DFT-HSE06 run on rhombohedral aluminum carbide finished: lattice thermal conductivity along a at 300 K by the Boltzmann equation in HSE06 = 29.58 W/(m K), lattice thermal conductivity along b at 300 K by the Boltzmann equation in HSE06 = 29.58 W/(m K), lattice thermal conductivity along c at 300 K by the Boltzmann equation in HSE06 = 28.88 W/(m K), free path beyond which half of the heat is carried at 300 K by the Boltzmann equation in HSE06 = 55.4 nm, mean lattice thermal conductivity with one isotope of each element at 300 K by the Boltzmann equation in HSE06 = 29.40 W/(m K), share of the heat-carrying phonons' scattering that is by four-phonon collisions at 300 K by the Boltzmann equation in HSE06 = 3.9 %
r2SCAN, for the best-conducting or the mean polarisation run on Ti3CoN in Cmcm (remark: above a zero of ε1 at 0.42 eV that is too damped to count) finished: energy of the lowest plasmon for the best-conducting or the mean polarisation = 13.96 eV
r2SCAN, from the optical spectrum run on PrRh6Ge4 in P-6m2 finished: plasma energy of the free electrons = 3.15 eV
DFT-HSE06 run on Ga2GeO5 in P-1 finished: volume = 10.6 Å³/atom
DFT-HSE06 run on yttrium oxytelluride (Y2O2Te) in C2/c finished: formation energy = -3.15 eV/atom
DFT-HSE06 run on GdTb(PO4)2 in I-4m2 (remark: 4f levels left out) finished: calculated band gap = 7.72 eV
DFT-r2SCAN run on Cu2InBSe4 in I-4 finished: calculated least direct gap = 0.97 eV
Boltzmann equation in r2SCAN run on Sc2SiSe in I41/amd, temperature: 300 (remark: without scattering by electrons; metallic, and in good metals electrons carry most of the heat; the lattice part leaves out scattering by electrons, so may be too high) finished: mean lattice thermal conductivity at 300 K by the Boltzmann equation in r2SCAN = 21.26 W/(m K), lattice thermal conductivity in its worst direction at 300 K by the Boltzmann equation in r2SCAN = 16.22 W/(m K), ratio of the best direction's lattice thermal conductivity to the worst's at 300 K by the Boltzmann equation in r2SCAN = 1.47
DFT-r2SCAN run on Fe2TiIn in Fm-3m, (331)-oriented surface finished: work function = 4.10 eV
r2SCANh run on Sr2VO4 in I4/mmm finished: formation energy = -3.08 eV/atom
DFT-r2SCAN run on SrY4Mg5 in P4/mmm finished: shear modulus = 23 GPa, Young's modulus = 57 GPa
DFT-r2SCAN run on TiRhZn in P4/nmm finished: volume = 14.3 Å³/atom
DFT-r2SCAN run on Rb2DyP5O15 in Cc finished: volume = 13.9 Å³/atom
Boltzmann equation in the hybrid HSE06 run on defect chalcopyrite zinc gallium telluride in I-4, temperature: 300, grain: 1 finished: mean lattice thermal conductivity at 300 K by the Boltzmann equation in HSE06 = 5.25 W/(m K), lattice thermal conductivity in its worst direction at 300 K by the Boltzmann equation in HSE06 = 4.89 W/(m K), ratio of the best direction's lattice thermal conductivity to the worst's at 300 K by the Boltzmann equation in HSE06 = 1.22, mean width of the phonons, as a share of their frequency, at 300 K by the Boltzmann equation in HSE06 = 0.84 %, share of the lattice thermal conductivity that is tunnelling between modes at 300 K by the Boltzmann equation in HSE06 = 0.77 %, mean lattice thermal conductivity in grains of 1 nm at 300 K by the Boltzmann equation in HSE06 = 0.272 W/(m K)
DFT-r2SCAN run on diniobium carbide (Nb2C) in P-3m1, (01-12)-oriented surface finished: work function = 3.63 eV
r2SCAN+rVV10 run on MgHgCd2Se4 in I-42m finished: volume = 27.9 Å³/atom
DFT-r2SCAN run on Hf2O in P-31m finished: calculated band gap = 0.00 eV
r2SCAN+U run on HfV2O6 in Pbcn finished: bulk modulus = 185 GPa
r2SCAN+rVV10 run on Bi3Sb in R3m finished: shear modulus = 19 GPa, Young's modulus = 48 GPa
DFT-r2SCAN run on Sr2Ag3 in Cmcm finished: magnetic moment = 0.00 μB/atom
r2SCAN+rVV10 run on NaIn5S8 in R-3m finished: magnetic moment = 0.00 μB/atom
DFT-r2SCAN run on Zr3NbC4 in Cmmm finished: density = 6.86 g/cm³, energy above competing phases = 1 meV/atom, cohesive energy = 7.67 eV/atom, states at Fermi level = 0.21 per eV per atom
DFT-r2SCAN run on Zr3Ni4Si4 in Immm finished: formation energy = -0.86 eV/atom
evGW0 run on CaMg2N2 in P-3m1 finished: calculated band gap = 3.92 eV [measured: band gap 3.2 eV (trigonal P-3m1, powder, 300 K, diffuse reflectance)]
DFT-r2SCAN run on Sr2ZnAl7 in P-4m2, (100)-oriented surface finished: surface energy = 0.91 J/m2
DFT-r2SCAN run on Y2AlGe2Si in Pnma, (001)-oriented surface finished: surface energy = 0.97 J/m2
r2SCAN+rVV10 run on Pd4Au3Ga in I4/mmm finished: bulk modulus = 179 GPa
DFT-PBEsol run on ZrTiC in Imma, (110)-oriented surface finished: work function = 3.68 eV
r2SCAN+rVV10 run on In3Se2 in R-3m finished: plasma frequency along a = 3.32 eV, plasma frequency along b = 3.32 eV, plasma frequency along c = 2.76 eV, highest plasma frequency of any direction = 3.32 eV
DFT-HSE06 run on MgZnTi2O6 in R3 finished: calculated least direct gap = 5.10 eV, density = 4.56 g/cm³, energy above competing phases = 17 meV/atom
a calculation of effective masses (r2SCAN on HSE06's structure, without spin-orbit coupling) run on MoSb14O24 in P1 finished: distance from the electrons' edge to the other spin's = 0.00 eV, electrons' distance to the next band at their edge = 0.25 eV, holes' least distance to the next band, among the states near their edge = 0.04 eV, hole mass in the lightest direction = 16.12 mₑ, distance from the holes' edge to the other spin's = 0.00 eV, holes' distance to the next band at their edge = 0.10 eV
isotropic Eliashberg theory in r2SCAN run on ZrTi2O in Cmmm finished: superconducting temperature by isotropic Eliashberg theory = 0.0 K